Simulation summary

compound & symmetry & case & experiment & functional & result \\
\hline
ZrFe₂Si₂ & I4/mmm, tetragonal & no spin & - & r2SCAN meta-GGA & density 6.34 g/cm³; cohesion energy 5.35 eV/atom; DOS(E_F) 0.517 per eV per atom \\
LiTaO2 & R3m & - & - & r²SCAN, of the electrons alone, at long wavelengths & optical index n 2.702; birefringence Δn 1.130 \\
MoAl11 & P-31m & - & - & r2SCAN meta-GGA & volume 15.6 Å3/atom \\
L21 Ni₂MnSi & - & - & - & r2SCAN meta-GGA & magnetic moment 1.07 μB/atom \\
LiMgCd & Cmcm, orthorhombic & - & - & r2SCAN meta-GGA & magnetic moment 0.00 μB/atom \\
CaY₂Se₄ & I4̄2d, tetragonal & - & - & r²SCAN+rVV10 & heat of formation -2.20 eV/atom \\
PbPtF8 & C2 & - & - & r²SCAN+rVV10 & magnetic moment 0.00 μB/atom \\
HfCuSn & F4̄3m, cubic & - & - & r2SCAN meta-GGA & magnetic moment 0.00 μB/atom \\
aluminum antimonate & Cmmm, orthorhombic & - & - & r2SCAN meta-GGA & ε_∞ (r2SCAN) 3.64 \\
bismuth telluride chloride & Pnma, orthorhombic & - & BiTeCl (polar hexagonal layered, P63mc): band gap = 0.7 eV (optical spectroscopy) & HSE06 hybrid DFT & computed minimum direct band gap 1.93 eV \\
ScRh₃Ir₂ & R3̄m, rhombohedral & - & - & r²SCAN, from the optical spectrum & plasma frequency of the Drude term 5.52 eV \\
NaMgSb & Pnma, orthorhombic & - & - & r2SCAN meta-GGA & computed VBM–CBM gap 1.64 eV \\